Computed values

| Crystal | Symmetry | Case | Theory | Remark | Result | experiment |
|---|---|---|---|---|---|---|
| Be2Cr | P63/mmc | - | PBE | doubtful | cell volume per atom 8.8 Å³ per atom | - |
| ordered HfSe1.2Te0.8 | P3m1 | indium atom occupying a hafnium lattice site (site 5 of 5), x_In = 20% | PBE | - | N(E) within ~0.4 eV of EF 0.256 states/eV per atom | - |
| WMoGe2Si2 | C2/m | - | PBEsol | - | cell volume per atom 14.1 Å³ per atom | - |
| WS2 | - | Br substituting for S in a sheet, 1 in 24 | PBEsol | doubtful | ΔE_sub 2.02 eV | - |
| AlBNAs | Cm | (010) face, film 3.9 angstroms in thickness | LDA | - | E_vac − EF 4.46 eV | - |
| L10 AuCu | P4/mmm | - | PET-OMAD-S (machine-learned potential) | - | cell volume per atom 14.2 Å³ per atom | volume = 14.39 Å³/atom (diffraction) |
| InGa4Sb5 | Cm | - | PBEsol | - | a 7.592 Å; b-axis lattice constant 4.383 Å; length of lattice vector c 18.07 Å | - |
| GaAl2As3 | P3m1 | neutral native aluminum interstitial, 36-atom host supercell, chemical potentials taken from the elemental phases | r²SCAN+D3(BJ) | doubtful: it includes the strain energy of another functional's geometry | E_form 3.25 eV | - |